DFT results

1. tetragonal Ag2SrGe2 in I4/mmm: r2SCAN meta-GGA volume per atom 21.5 Å³ per atom; vs lab value: volume = 21.49 Å³/atom (diffraction)
2. cubic AlV6Ge in Pm-3: r2SCAN meta-GGA volume per atom 13.5 Å³ per atom
3. orthorhombic potassium permanganate (KMnO4) in Pnma: r2SCAN meta-GGA volume per atom 15.7 Å³ per atom; vs lab value: volume = 16.20 Å³/atom (diffraction)
4. rhombohedral K6PBr3 in R-3: r2SCAN meta-GGA volume per atom 45.0 Å³ per atom